| compound | space group | system | experimental value | method | result |
|---|---|---|---|---|---|
| monoclinic Sc2Ni3Ge2 | Cm | - | - | r2SCAN | lattice constant a 7.225 Å; lattice parameter b 4.148 Å; cell length c 7.313 Å; density 6.606 g cm⁻³; average nearest-neighbour interatomic distance 2.503 Å; average distance from Ge to its 7 nearest neighbors 2.605 Å |
| orthorhombic BaNiGe | Pnma | - | a = 5.969, b = 4.195, c = 11.993 Å (293 K, diffraction, on the paper's own axes) | r2SCAN | lattice constant a 6.016 Å; lattice parameter b 4.173 Å; cell length c 12.05 Å; density 5.897 g cm⁻³; average nearest-neighbour interatomic distance 2.583 Å; shortest interatomic distance 2.301 Å |
| trigonal ordered Ge0.5Si2.5C | P3m1 | C-site S (next to 4 Si), 1 of 8 replaced | - | r2SCAN | lattice constant a 3.508 Å; cell length c 11.81 Å; ΔV/V (per-atom volumes) 4.551 % |
| monoclinic Ag2Cu3Al2 | C2/m | - | - | r2SCAN | lattice constant a 9.281 Å; lattice parameter b 3.011 Å; cell length c 7.009 Å; density 7.829 g cm⁻³; average nearest-neighbour interatomic distance 2.548 Å; conventional unit cell angle β 94.46 degrees |
| Zn4SeTe3 | Pmm2 | In substituting for Zn (next to 4 Te), 1 in 16 | - | r2SCAN | lattice constant a 4.287 Å; lattice parameter b 8.576 Å; cell length c 6.030 Å; avg. dopant–NN distance (4 neighbors) 2.885 Å; ΔV/V (per-atom volumes) 2.523 % |
| wurtzite-stannite Cu2MnSiS4 | - | S-site Sb (site 2 of 3), 1 of 16 replaced | - | r2SCAN | lattice constant a 7.556 Å; lattice parameter b 6.370 Å; cell length c 6.244 Å; avg. dopant–NN distance (4 neighbors) 2.527 Å; ΔV/V (per-atom volumes) 2.090 % |
| monoclinic Zr3Ru2Si4 | C2/m | - | - | r2SCAN | lattice constant a 10.17 Å; lattice parameter b 4.016 Å; cell length c 7.714 Å |
| tetragonal MgLa2InN | P4/mmm | - | - | r2SCAN | lattice constant a 5.158 Å; cell length c 4.514 Å |
| monoclinic TiV2WSi2 | Pm | - | - | r2SCAN | lattice constant a 4.264 Å; lattice parameter b 3.269 Å; cell length c 6.345 Å; density 7.763 g cm⁻³; average nearest-neighbour interatomic distance 2.502 Å; average distance from W to its 14 nearest neighbors 2.824 Å |
| orthorhombic Fe2Co5Si | Pbam | - | - | r2SCAN | lattice constant a 4.818 Å; lattice parameter b 9.434 Å; cell length c 3.867 Å; density 8.208 g cm⁻³; average nearest-neighbour interatomic distance 2.387 Å; shortest interatomic distance 2.365 Å |
| CaZn2Al2 | P4/nmm | - | - | r2SCAN | lattice constant a 4.159 Å; cell length c 11.11 Å |
| hexagonal IrAl3 | P63/mmc | Ir-site Mo, doped with 12.5% molybdenum | - | r2SCAN | lattice constant a 4.273 Å; cell length c 7.826 Å; avg. dopant–NN distance (11 neighbors) 2.644 Å; ΔV/V (per-atom volumes) 1.147 % |
| trigonal Ta3MoSi2C6 | P3m1 | C-site B (site 5 of 6), 1 of 24 replaced | - | r2SCAN | lattice constant a 3.233 Å; cell length c 16.77 Å; avg. dopant–NN distance (4 neighbors) 2.113 Å; ΔV/V (per-atom volumes) 0.366 % |
| orthorhombic ordered MoS1.5Te0.5 | Pmm2 | Mo-site Fe (site 4 of 4), 1 of 8 replaced | - | r²SCAN+rVV10 | lattice constant a 3.273 Å; lattice parameter b 12.97 Å; cell length c 5.635 Å; avg. dopant–NN distance (6 neighbors) 2.374 Å; ΔV/V (per-atom volumes) -0.662 % |
| chalcopyrite CdSnP2 | I-42d | - | a = 5.9, c = 11.518 Å (chalcopyrite, 298 K) | r2SCAN | lattice constant a 5.937 Å; cell length c 11.58 Å |
| wolframite-type magnesium wolframate | - | Mg-site Rh, 1 of 4 replaced | - | r2SCAN | lattice constant a 4.683 Å; lattice parameter b 5.724 Å; cell length c 4.932 Å; avg. dopant–NN distance (6 neighbors) 2.105 Å; ΔV/V (per-atom volumes) 0.809 % |